Computed values

GaIn2Se2S, nanosheet by HSE06@PBE => ionization potential 6.51 eV
orthorhombic SnSi11 (Pmm2, no. 25) by DFT (LDA) (remark: doubtful: the gap is so narrow that the bands may be crossed or inverted) => theoretical energy band gap 0.12 eV
hexagonal AlTi (P-6m2, no. 187) by DFT (LDA) => density of states N(E) averaged over approximately EF ± 0.2 eV 1.208 states/eV per atom, mean Fermi speed 3.020 10⁵ m/s, largest single-site spin moment (m_max) 0.000 μB, energy relative to the CuPt-type phase -62.40 meV/atom
rhombohedral TaTiC2 (R3m, no. 160), +2% (0001) biaxial strain by PET-MAD-S 1.6 (machine-learned potential) => strain energy 11.33 meV/atom, average in-plane stress (tensile positive) 6.512 GPa
rhombohedral NbKO3, -0.8% (0001) biaxial strain by DFT (LDA) => cell volume per atom 12.3 Å^3/atom [expt.: unstrained NbKO3 (P4mm): volume 12.98 Å³/atom (diffraction)]
trigonal Ga2TeSe (P3m1, no. 156), +0.8% (0001) biaxial strain by PET-OMat-S+D3(BJ) (machine-learned potential) => strain energy 1.020 meV/atom, average in-plane stress (tensile positive) 0.742 GPa
CsCl-type RbI (Pm-3m) by DFT-PBEsol => εs 8.1 [expt.: RbI (NaCl structure, Fm-3m): static permittivity 5 (350 K)]
orthorhombic PtNa2O2 (Immm, no. 71), uniaxial strain ε = +1% along [001] by DFT-HSE06 (remark: doubtful: the k-points may have missed a band edge, or a crossing of bands) => theoretical energy band gap 3.14 eV
half-Heusler PtYSb, -2% (001) biaxial strain by DFT-PBEsol (remark: without LO-TO splitting) => top zone-centre optical mode 199 cm^-1
CoCuAl3 (I4mm), +2% biaxial strain in the (001) plane, other dimensions held by DFT-PBEsol => density of states N(E) averaged over approximately EF ± 0.2 eV 0.395 states/eV per atom, strain energy 9.303 meV/atom, average in-plane stress (tensile positive) 5.572 GPa
hexagonal Al5C3N (P6_3mc, no. 186) by DFT-PBEsol => formation enthalpy -0.38 eV/atom
hexagonal HgSbTe2 (P-6m2, no. 187) by SevenNet-0 (machine-learned potential) => lowest ω_opt(Γ) (< 0 if imaginary) -79.16 cm^-1
tetragonal MgKAs (P4/nmm, no. 129), +1.5% (100) biaxial strain by HSE06@PBE => theoretical energy band gap 1.62 eV
trigonal MoWZr2S8 (P3m1, no. 156), uniaxial [1-100] strain of +1.5%, laterally clamped by PBE+D3(BJ) => mean NN distance 2.489 Å, shortest S nearest-neighbour distance 2.447 Å, distance from S to its farthest first-shell neighbor 2.534 Å
diamond-cubic Ge by CHGNet 0.3.0 (machine-learned potential) => cell volume per atom 23.9 Å^3/atom [expt.: volume 22.64 Å³/atom (298 K, diffraction)]
tetragonal Ti2Zr2HfN5 (I4/mmm, no. 139) by DFT-PBE => unit-cell edge length a 3.158 Å, c-axis lattice parameter 22.40 Å, ρ 7.832 g cm⁻³, mean NN distance 2.203 Å, shortest Ti nearest-neighbour distance 2.205 Å, distance from Ti to its farthest first-shell neighbor 2.233 Å
monoclinic Ag6GeCrS8 (Pm, no. 6) by DFT-PBEsol => theoretical min. direct gap 0.560 eV
hexagonal WSnS2Se2 (P-6m2, no. 187) by PBE+D3(BJ) => density of states N(E) averaged over approximately EF ± 0.2 eV 0.295 states/eV per atom
trigonal TiNbSe3Te (P3m1, no. 156) by rev-vdW-DF2 => density of states N(E) averaged over approximately EF ± 0.2 eV 0.873 states/eV per atom
NaGaTe2 (I4/mcm) by DFT (LDA) => formation enthalpy -0.57 eV/atom
trigonal CaCd2AsBi (P3m1, no. 156) by DFT-PBEsol => cell volume per atom 26.5 Å^3/atom
orthorhombic WVC2 (Pmm2, no. 25) by DFT-r2SCAN => unit-cell edge length a 2.765 Å, cell parameter along the b axis 2.874 Å, c-axis lattice parameter 4.975 Å, ρ 10.87 g cm⁻³, mean NN distance 2.151 Å, shortest W nearest-neighbour distance 2.166 Å
BaHgS2 (R-3m) by SevenNet-l3i5 (machine-learned potential) => second-order elastic constant C44 1.71 GPa
CoPtO2 delafossite by DFT-PBE (remark: doubtful) => density of states N(E) averaged over approximately EF ± 0.2 eV 0.141 states/eV per atom, mean Fermi speed 5.956 10⁵ m/s
monoclinic Cu3Au7 (C2, no. 5) by WC (remark: doubtful: the k-mesh, or the interpolation on it, may be too coarse) => density of states N(E) averaged over approximately EF ± 0.2 eV 0.323 states/eV per atom
H2CdO2 (Cm), +2% uniaxial strain along [100] by DFT (LDA) => cell volume per atom 9.4 Å^3/atom [expt.: unstrained H2CdO2 (Cm): volume 9.85 Å³/atom (diffraction)]
hexagonal Co6WNb (P-6m2, no. 187) by LDA (VWN) => density of states N(E) averaged over approximately EF ± 0.2 eV 0.964 states/eV per atom
LuSnPBr (R3m), -1.5% uniaxial strain along [0001] by DFT-PBE => density of states N(E) averaged over approximately EF ± 0.2 eV 0.590 states/eV per atom, mean Fermi speed 2.530 10⁵ m/s
hexagonal TiC (P6_3/mmc, no. 194) by DFT (LDA) => formation enthalpy -0.66 eV/atom [expt.: TiC (Fm-3m): formation enthalpy -183.4 kJ/mol (298 K)]
tetragonal Tl3AgNa4 (P-4m2, no. 115) by DFT-PBE => unit-cell edge length a 5.281 Å, c-axis lattice parameter 7.557 Å, ρ 6.404 g cm⁻³, mean NN distance 3.218 Å
BiSbSeTe2, nanosheet by SCAN => ionization potential 5.34 eV
Ti2Si3C5 (R3m), +3% biaxial strain in the (0001) plane by MACE-MPA-0 (machine-learned potential) => strain energy 24.24 meV/atom, average in-plane stress (tensile positive) 10.39 GPa